Computed values

Compound	Space group	System	Method	Remark	Result	experiment
Ba4Cd2As3P	Cm	-	r2SCAN	-	ΔH_f -1.1 eV/atom	-
ScHfAg	Pnma	(001) facet, film thickness 12.1 Å	r²SCAN+D3(BJ)-ATM	-	surface formation energy 2.4 J m⁻²	-
InGaAlP3	Pm	Si_Ga (site 1 of 2), 1 of 4 replaced	r2SCAN	doubtful	substitution energy E_sub 1.7 eV	-
BiTaO4	P-1	Cr substituting for Bi (site 1 of 2), 1 in 4	PBEsol+DMFT	-	max. long-lived d moment (PM state) 2.960 μ_B; highest instantaneous on-site magnetic moment of the d electrons 3.086 μ_B	-
Cd2Zn3S3Se2	Imm2	neutral V_Cd (next to 4 S), cell size N_atoms = 30	PBEsol	doubtful: the moment doesn't fit the electron count, so bands are partly filled on this k-mesh	total magnetization of the cell 0.986 μ_B; maximum spin magnetic moment on a single atom 0.128 μ_B	-
CrMo3C2N2	P3m1	(11-20) facet, film thickness 4.2 Å	HSE06	-	computed bandgap energy 0.0 eV	-
B1 lead sulphide	-	(110) facet, film thickness 8.3 Å	PBEsol	-	surface formation energy 0.4 J m⁻²	-
Ba2PtInO6	Fm-3m	C_O, 1 of 24 replaced	r2SCAN	-	substitution energy E_sub 5.2 eV	-
CaIrO3-type magnesium metagermanate	-	Mo_Mg, 1 of 6 replaced	PBEsol	doubtful: the moment doesn't fit the electron count, so bands are partly filled on this k-mesh	computed largest spacing between adjacent energy levels near the Fermi level 2.260 eV; computed gap between the highest occupied and lowest unoccupied levels 0.000 eV	undoped MgGeO3 (Pbca): optical gap 5.68 eV (polycrystal, 295 K, diffuse reflectance)
silver pyrotungstate	P-1	Co_Ag (site 1 of 2), 1 of 8 replaced	PBEsol	-	total magnetization of the cell 2.074 μ_B; maximum spin magnetic moment on a single atom 2.004 μ_B	-
Ca7In3O2	Cmmm	-	LDA	-	density of states within about 0.4 eV of the Fermi energy 0.362 states/eV per atom	-
ZrSn3S7Te	P3m1	neutral Te-on-Sn antisite (site 3 of 3), 36-atom cell, from the pure elements	LDA	doubtful: it includes the strain energy of another functional's geometry	formation energy 1.5 eV	-
ordered In0.5Al0.5Se	Cc	(010) facet, film thickness 13.0 Å	BEEF-vdW	-	conduction band minimum below the vacuum level 3.9 eV	-
Ba2Se3	Cmc21	(010) facet, film thickness 4.4 Å	PBEsol	-	conduction band minimum below the vacuum level 2.9 eV	-
Co2Pt2NiAl	-	(110) film, about 8 Å thick, with B for the outermost Al	r2SCAN	doubtful: this method may have relaxed the cell to another structure than the given one	density of states within about 0.2 eV of the Fermi energy 0.716 states/eV per atom; spin polarization near the Fermi level -36.19 %	-
SrCuAs	P63/mmc	-	r2SCAN	-	a-axis length 4.247 Å; lattice parameter c 8.570 Å; density 5.610 g/cm³; mean nearest-neighbor separation 2.720 Å; minimum nearest-neighbour distance 2.452 Å	a = 4.273 Å (X-ray diffraction)
Y2Ag2Te3S	Cm	-	rSCAN	-	computed bandgap energy 0.8 eV	-
Y4Sc3InN8	P2/m	-	r²SCANh	-	computed largest spacing between adjacent energy levels near the Fermi level 1.403 eV; computed gap between the highest occupied and lowest unoccupied levels 1.403 eV	-
anti-K2NiF4-type K4OBr2	-	(100) facet, film thickness 12.8 Å	r²SCAN+D4	-	valence band maximum below the vacuum level 2.5 eV	-
Sn2NiF6	P-3	(10-10) facet, film thickness 10.1 Å	r²SCAN+rVV10	-	magnetization M 0.2 μB per atom	-
Mg3Ga	R-3m	(10-11) surface, 10.4 Å film	MS-B86bl	doubtful: the cells may differ in a second way, such as a distortion that only some of them made, so their differences needn't come from the stated change	density of states within about 0.2 eV of the Fermi energy 0.312 states/eV per atom	-
ReSeTe	-	two-dimensional structure	SCAN+rVV10	-	valence band maximum below the vacuum level 5.0 eV	-
Na4AgI5	R-3m	neutral V_I (site 1 of 3), cell size N_atoms = 30	r2SCAN	-	avg. 1NN radial relaxation around the defect (+ outward, − inward) -0.097 Å; maximum atomic displacement in the host lattice 0.097 Å	-
NaAg3TiTe4	P-43m	Mg_Ag, 1 of 12 replaced	r2SCAN	-	a-axis length 6.604 Å; average of the 4 shortest interatomic distances from the doping site 2.782 Å; volumetric strain based on volume per atom 0.716 %	-